{"formula": "bismuth lead tin oxide (Bi₂PbSnO₆)", "sg": "Pmm2", "xc": "PBE", "remark": "doubtful: it includes the strain energy of another functional's geometry", "E_f [eV/atom]": -1.11}
{"formula": "14H-silicon carbide", "case": "-3% equibiaxial strain in (101̄0)", "xc": "GFN1-xTB (tight binding)", "hole effective mass (harmonic mean over directions) [m₀]": 1.043, "strain energy per atom [meV per atom]": 29.99, "average in-plane stress (tensile positive) [GPa]": -14.63, "observed": "unstrained SiC (α, hexagonal, P63mc): hole mass 1 m_e"}
{"formula": "Ta₄InTe₄Se₄", "sg": "F4̄3m", "xc": "PET-MAD-S 1.6 (machine-learned potential)", "longitudinal sound speed in the polycrystalline material [km s⁻¹]": 3.007, "speed of sound (shear waves, polycrystal) [km s⁻¹]": 1.335, "θD^el [K]": 150.0}
{"formula": "manganese gallium boride (Mn₂GaB)", "sg": "Pmn2₁", "xc": "PBEsol", "net magnetization [Bohr magnetons per atom]": 0.97}
{"formula": "magnesium zinc sulfide (MgZn₃S₄)", "sg": "P3m1", "case": "under biaxial strain of +3% in the (0001) plane, other dimensions fixed", "xc": "MACE-MPA-0+D3(BJ) (machine-learned potential)", "wavenumber of the lowest-lying optical phonon at the Brillouin zone centre (negative if imaginary) [cm⁻¹]": 53.57}
{"formula": "yttrium aluminum silicide (YAl₂Si₂)", "sg": "P3̄m1", "xc": "PBEsol", "remark": "without LO-TO splitting", "highest optical phonon frequency at Γ [cm⁻¹]": 381}
{"formula": "SbO", "sg": "Pm-3m", "xc": "r2SCAN+rVV10", "DOS within ~0.2 eV of EF [states/eV per atom]": 0.212}
{"formula": "CuTaS3", "sg": "Pnma", "xc": "PBEsol", "lattice parameter a [Å]": 9.378, "cell length b [Å]": 3.468, "c [Å]": 11.68, "crystal density [g cm⁻³]": 5.955, "avg. NN distance rNN [Å]": 2.265, "distance from sulfur to the closest atom in its first coordination shell [Å]": 2.252, "observed": "a = 9.49, b = 3.53, c = 11.82 Å (diffraction, on the paper's own axes)"}
{"formula": "Hf₄Sn₂SiGeO₁₆", "sg": "P4̄m2", "case": "[100] axis strained uniaxially by -1%", "xc": "PET-OMAD-S (machine-learned potential)", "remark": "doubtful: the cells may differ in a second way, such as a distortion that only some of them made, so their differences needn't come from the stated change", "atomic volume [Å3/atom]": 12.0}
{"formula": "half-Heusler LuPtBi", "sg": "F-43m", "xc": "PBEsol", "lattice parameter a [Å]": 6.578, "crystal density [g cm⁻³]": 13.51, "avg. NN distance rNN [Å]": 2.848, "observed": "a = 6.58 Å (half-Heusler (MgAgAs type), single crystal, X-ray diffraction)"}
{"formula": "sodium lithium fluoride (Na₄LiF₅)", "sg": "R3̄m", "case": "[0001] axis strained uniaxially by -0.5%", "xc": "SevenNet-l3i5 (machine-learned potential)", "strain energy per atom [meV per atom]": 0.071, "tension-positive uniaxial stress [GPa]": -0.368}
{"formula": "Zn₂NCl", "sg": "P3m1", "xc": "LDA", "remark": "without LO-TO splitting", "highest optical phonon frequency at Γ [cm⁻¹]": 626}
{"formula": "Ti3C2Ge", "sg": "P63/mmc", "xc": "MACE-MPA-0 (machine-learned potential)", "wavenumber of the lowest-lying optical phonon at the Brillouin zone centre (negative if imaginary) [cm⁻¹]": 77.49}
{"formula": "yttrium aluminum oxide (Y₃AlO₆)", "sg": "Cm", "xc": "PBEsol", "avg. 1NN shell distance (Y site) [Å]": 2.249}
{"formula": "lead titanium oxide (Pb₉TiO₁₁)", "sg": "P4", "case": "-0.75% equibiaxial strain in (001)", "xc": "PBE+D3(BJ)", "atomic volume [Å3/atom]": 18.5}
{"formula": "Sc2InN3", "sg": "C2/m", "case": "C2/m order with 44% unlike pairs", "xc": "r²SCAN", "crystal density [g cm⁻³]": 5.750, "avg. NN distance rNN [Å]": 2.251, "lattice parameter a [Å]": 16.71, "cell length b [Å]": 3.238, "c [Å]": 5.571, "conventional unit cell angle β [deg]": 108.9}
{"formula": "Sn₂GeSi", "sg": "Pmm2", "case": "+1% equibiaxial strain in (001)", "xc": "PBE", "DOS within ~0.2 eV of EF [states/eV per atom]": 0.053}
{"formula": "LaBiAl2O6", "sg": "P42/mcm", "case": "at 12 GPa", "xc": "PBEsol", "atomic volume [Å3/atom]": 10.2}
{"formula": "CsRbMnHgF₆", "sg": "I4̄m2", "xc": "PBE+U", "largest single-site spin moment (m_max) [Bohr magnetons]": 4.686}
{"formula": "InGa₄P₃As₂", "sg": "R3m", "case": "[0001] axis strained uniaxially by +1%", "xc": "PET-OMAD-S (machine-learned potential)", "atomic volume [Å3/atom]": 22.3}
{"formula": "LaYAl2O6", "sg": "P4/mmm", "case": "at 1.5 GPa", "xc": "r²SCAN", "lattice parameter a [Å]": 3.725, "c [Å]": 7.449, "crystal density [g cm⁻³]": 6.068, "avg. NN distance rNN [Å]": 2.005, "distance from yttrium to the closest atom in its first coordination shell [Å]": 2.596, "longest Y bond length in the first coordination shell [Å]": 2.634}
{"formula": "CaZnAsI", "sg": "R3m", "xc": "PBE", "remark": "without LO-TO splitting", "highest optical phonon frequency at Γ [cm⁻¹]": 219}
{"formula": "Al₄SbAs₃", "sg": "P4̄3m", "case": "[001] axis strained uniaxially by +1.5%", "xc": "CHGNet 0.3.0+D3(BJ) (machine-learned potential)", "strain energy per atom [meV per atom]": 0.129, "tension-positive uniaxial stress [GPa]": 0.110}
{"formula": "Cu4SiCO6", "sg": "C2", "case": "at 4 GPa", "xc": "PET-OMat-S (machine-learned potential)", "atomic volume [Å3/atom]": 13.5}
{"formula": "YNi2Si2", "sg": "I4/mmm", "case": "+2% uniaxial strain along [001]", "xc": "PET-OMat-S (machine-learned potential)", "strain energy per atom [meV per atom]": 2.512, "tension-positive uniaxial stress [GPa]": 2.748}
{"formula": "tantalum tungsten molybdenum selenide (Ta₂WMoSe₈)", "sg": "P3m1", "case": "[112̄0] axis strained uniaxially by +0.75%", "xc": "LDA", "DOS within ~0.4 eV of EF [states/eV per atom]": 0.358}
{"formula": "SbPN₂Cl₄", "sg": "Cm", "xc": "LDA", "remark": "doubtful: it includes the strain energy of another functional's geometry", "E_f [eV/atom]": -0.45}
{"formula": "Ta4WZrC6", "sg": "P3m1", "xc": "PBEsol", "remark": "doubtful: it includes the strain energy of another functional's geometry", "E_f [eV/atom]": -0.58}
{"formula": "alpha-lithium aluminate", "case": "+0.75% equibiaxial strain in (0001)", "xc": "PBEsol", "lattice parameter a [Å]": 2.824, "c [Å]": 14.16, "crystal density [g cm⁻³]": 3.357, "avg. NN distance rNN [Å]": 1.970, "distance from oxygen to the closest atom in its first coordination shell [Å]": 1.923, "longest O bond length in the first coordination shell [Å]": 2.111, "observed": "unstrained LiAlO2 (α, NaHF2 type, R-3m): a = 2.801, c = 14.214 Å; unstrained LiAlO2 (α, R-3m): density 3.41 g/cm³"}
{"formula": "PtSi", "sg": "Pm-3m", "case": "at 12 GPa", "xc": "PBEsol", "atomic volume [Å3/atom]": 13.5, "observed": "PtSi (Pnma) at ambient pressure: volume 14.79 Å³/atom (diffraction)"}
{"formula": "InGaNSb", "sg": "R3m", "case": "+1.6% biaxial strain in the (10-10) plane", "xc": "SevenNet-l3i5 (machine-learned potential)", "atomic volume [Å3/atom]": 22.8}
{"formula": "FeCoPdNi", "sg": "P4mm", "xc": "r²SCAN", "remark": "doubtful", "average vF [10⁵ m/s]": 3.080}